First-principles data

## roquesite (InCuS2)
DFT (PBE) results
remark: doubtful: the gap is so narrow that the bands may be crossed or inverted
computed smallest valence-to-conduction band gap at the same k-point: 0.075 eV
expt.: band gap = 1.55 eV (bulk)

## Co4ZrCaSi4 (010) (#12), 7.6 Å film
DFT (PBEsol) results
surface energy σ: 2.4 J/m²

## Al2InScN4 (#74)
DFT (PBEsol) results
unit cell dimension a: 6.093 Å
unit-cell parameter b: 6.145 Å
unit-cell parameter c: 8.623 Å
volumetric mass density: 5.551 g/cc
mean NN distance: 2.110 Å
shortest interatomic distance d_min: 2.067 Å

## BiAgK2 (#63)
DFT (PBE) results
cell volume per atom: 37 Å3/atom
expt.: BiAgK2 (C2221): volume = 35.01 Å³/atom (diffraction)

## Al3BAs4 (R3m), (11-20) surface, 9.6 Å film
PET-OMAD-S (machine-learned potential) results
surface energy σ: 0.6 J/m²

## Ta2HfC3 (#164), neutral vacant C site (Va_C) (next to 6 Ta), 24-atom cell, from the pure elements
DFT-LDA results
remark: doubtful: it includes the strain energy of another functional's geometry
defect formation enthalpy ΔHf: 1.0 eV

## AlLiSr (#194)
DFT (PBEsol) results
cell volume per atom: 28 Å3/atom

## ZrNbN2 (11-20) (#187), 6.1 Å film
r2SCAN meta-GGA results
work function Φ: 3.9 eV

## Ga5InP6 (010) (#8), 17.5 Å film
MACE-MPA-0 (machine-learned potential) results
surface energy σ: 0.7 J/m²

## ordered NbAs0.5P0.5 (010) (#44), 5.1 Å film
WC results
electronic density of states near the Fermi level (within about 0.2 eV): 0.915 states/eV per atom

## GaP
DFT (PBEsol) results
cell volume per atom: 20 Å3/atom
expt.: volume = 20.24 Å³/atom (diffraction)

## Al6TaTi (#65), neutral vacant Ta site (Va_Ta), 32-atom cell, from the pure elements
MACE-MPA-0 (machine-learned potential) results
defect formation enthalpy ΔHf: 2.2 eV

## MoSeTe (#8), free-standing 2D crystal, 2 layers
HSE06 hybrid DFT results
computed band gap: 1.2 eV

## NbW3Se2S6 (Pm)
rev-vdW-DF2 results
electronic density of states near the Fermi level (within about 0.4 eV): 0.364 states/eV per atom

## In3AlMg2S8 (#166)
DFT (PBE) results
average high-frequency dielectric constant: 6.131

## BaPd2SbBi (Pmm2), neutral Ba vacancy (next to 6 Bi, 9 Pd and 3 Sb), 30-atom cell, from the pure elements
DFT (PBE) results
defect formation enthalpy ΔHf: 3.3 eV